DFT results

DFT-PBEsol predicts that wolframite-type indium orthotantalate (-2% uniaxial deformation along [100]) has a maximum distance from In to its first-shell neighbors of 2.220 Å and an average strain perpendicular to the loading direction of 0.793 %.
DFT-r2SCAN gives LiZrCoPb (space group P4222) a mean atomic volume of 16.9 Å^3/atom.
DFT (LDA) predicts that tantalum(IV) selenide (TaSe2) (space group R3m) (under 6 GPa) has a mean atomic volume of 18.9 Å^3/atom. As measured, TaSe2 (P63/mmc) at ambient pressure has a volume of 21.75 Å³/atom (diffraction).
DFT-PBEsol gives ScMoN2 (space group Pmm2) an enthalpy of formation of -1.14 eV per atom.
r2SCAN+D3(BJ) gives SrMgBi4O8 (space group Cm) a theoretical E_gap of 2.39 eV.
DFT-r2SCAN gives corundum-type titanium sesquioxide (space group R-3c) (-1.5% uniaxial deformation along [1-100]) a unit-cell edge length a of 5.050 Å, a unit-cell parameter c of 13.89 Å, a crystal density of 4.624 g/cc, a mean nearest-neighbor separation of 2.006 Å, a shortest bond length from O to its first coordination sphere of 2.005 Å and a maximum distance from O to its first-shell neighbors of 2.069 Å. Measurements on unstrained Ti2O3 (corundum type, R-3c) find a = 5.148, c = 13.63 Å. Measurements on unstrained Ti2O3 (hexagonal, R-3c) find a density of 4.6 g/cm³ (theoretical density).
MACE-MPA-0 (machine-learned potential) predicts that Sr6ZnAl (space group Cmmm) has a mean atomic volume of 41.7 Å^3/atom.
DFT-r2SCAN predicts that Th4N2Bi2SO (space group C222) (+1% (100) biaxial strain) has a theoretical minimum direct energy gap of 0.490 eV.
r2SCAN-L predicts that ZrTa2Se4Te2 (space group P3m1) has an average DOS within approximately ±0.2 eV of the Fermi level of 0.587 states/eV per atom.
DFT-r2SCAN predicts that FeCo5Ge2 (space group I4/mmm) (remark: doubtful) has a mean atomic volume of 11.8 Å^3/atom.
rMS-RPBEl gives Ca2Ir3Si (space group R-3m) an enthalpy of formation of -0.49 eV per atom.
PET-OMat-S (machine-learned potential) predicts that BaAgGa3 (space group I4mm) (remark: without LO-TO splitting) has a top zone-centre optical mode of 149 cm^-1.
HSE03 predicts that FeCo9Pd2 (space group P3m1) has a theoretical E_gap of 0.00 eV.
DFT (LDA) predicts that Ti7C2N5 (space group C2/m) (at 4 GPa) has a mean atomic volume of 9.2 Å^3/atom.
MACE-MPA-0 (machine-learned potential) predicts that Ag2CdSiSe3Te (space group Cm) has a lowest ω_opt(Γ) (< 0 if imaginary) of 30.89 cm^-1.
PET-OMat-S (machine-learned potential) gives La3MnSb5 (space group P63/mcm) an enthalpy of formation of -0.84 eV per atom.
MACE-MPA-0 (machine-learned potential) predicts that PbCd2ZnSe4 (space group Cm) (+0.8% (010) biaxial strain) has a mean atomic volume of 30.6 Å^3/atom.
RPA@r2SCAN gives fluorite-type stannic oxide an enthalpy of formation of -1.65 eV per atom. In experiments on SnO2 (tetragonal, P42/mnm), the formation enthalpy is -580.7 kJ/mol (298 K).
rSCAN predicts that copper gallium selenide (CuGaSe2) (space group P42/m) has an enthalpy of formation of -0.43 eV per atom. Measurements on CuGaSe2 (I-42d) find a formation enthalpy of -316.6 kJ/mol, or -0.8203 eV/atom.
mBEEF predicts that VAu (space group P21/m) (remark: doubtful) has an average DOS within approximately ±0.2 eV of the Fermi level of 0.743 states/eV per atom and an average electron speed at the Fermi level of 3.300 10⁵ m/s.
DFT-r2SCAN predicts that Ti3Co13 (space group P-6m2) (remark: doubtful) has a net spin moment of 1.01 Bohr magnetons per atom.
DFT-PBEsol gives Ba3Pd2Cd2 (space group Immm) a mean atomic volume of 30.7 Å^3/atom.
DFT (LDA) predicts that ScCrW4 (space group Cm) has an average DOS within approximately ±0.2 eV of the Fermi level of 0.729 states/eV per atom.
OFR2 predicts that UAuP2 (space group I4/mmm) (remark: doubtful: it includes the strain energy of another functional's geometry) has an enthalpy of formation of -0.52 eV per atom.